Computed values

With r²SCAN, we obtain for MnPtAl (space group P63/mmc) a volume of 14.9 Å³ per atom. With r²SCAN, we obtain for HfGe2N4 (space group P4122) a volume of 11.1 Å³ per atom. With HSE06, we obtain for Gd4Si3O12 (space group R3, no. 146) a volume of 13.0 Å³ per atom. With r²SCAN, we obtain for AgTiO2F (space group I4/mcm) a volume of 11.5 Å³ per atom. With optB86b-vdW, we obtain for Zr3Te2 (space group I4/mmm, no. 139) a volume of 25.1 Å³ per atom. With r2SCAN+rVV10, we obtain for hafnium iodide (space group C2/c, no. 15) a volume of 40.3 Å³ per atom. Measurements on it find a volume of 40.23 Å³/atom (diffraction). Calculations on Nb2SnTlS4 (space group P-3m1, no. 164) with r2SCAN+rVV10 yield a volume of 20.7 Å³ per atom. Calculations on Li4ScCr3Si4O16 (space group P2) with r2SCAN+U yield a volume of 9.2 Å³ per atom. Calculations on AlHgMgCuTe4 (space group I-4, no. 82) with r²SCAN yield a volume of 30.8 Å³ per atom. With rev-vdW-DF2, we obtain for WCu2Te4 (space group P-42_1c, no. 114) a volume of 30.3 Å³ per atom. Calculations on Hf8CsSb4Te8 (space group P-6m2, no. 187) with r2SCAN+rVV10 yield a volume of 34.8 Å³ per atom. Calculations on ZnTa5 (space group Cmmm, no. 65) with r²SCAN yield a volume of 17.5 Å³ per atom. Calculations on Cd3Hg (space group P-3m1, no. 164) with r2SCAN+rVV10 yield a volume of 21.8 Å³ per atom. With HSE06, we obtain for CsTaW3O12 (space group R-3) a volume of 16.2 Å³ per atom. With r²SCAN, we obtain for Ba4O3 (space group Cmcm, no. 63) a volume of 23.5 Å³ per atom. With r2SCAN+U, we obtain for orthorhombic CuGeO3 (space group Pmma) a volume of 12.1 Å³ per atom. In the lab, it shows a volume of 11.95 Å³/atom (diffraction).